{"compound": "Sn4SSeTe2", "space_group": "Cmmm", "method": "PBEsol", "ΔEf [eV per atom]": -0.3}
{"compound": "YGa2", "space_group": "Cmcm", "method": "PBEsol", "ΔEf [eV per atom]": -0.5, "experiment": "YGa2 (P6/mmm): formation enthalpy -204.3 kJ/mol (powder, high-temperature direct synthesis calorimetry)"}